How well do first-principles methods describe C7H9NO4S (P-1)?

### Volume
| source | value | notes |
|---|---|---|
| lab | 9.14 Å³/atom | 295 K, diffraction |
| r2SCAN+rVV10 | 8.72 Å³/atom | calculated |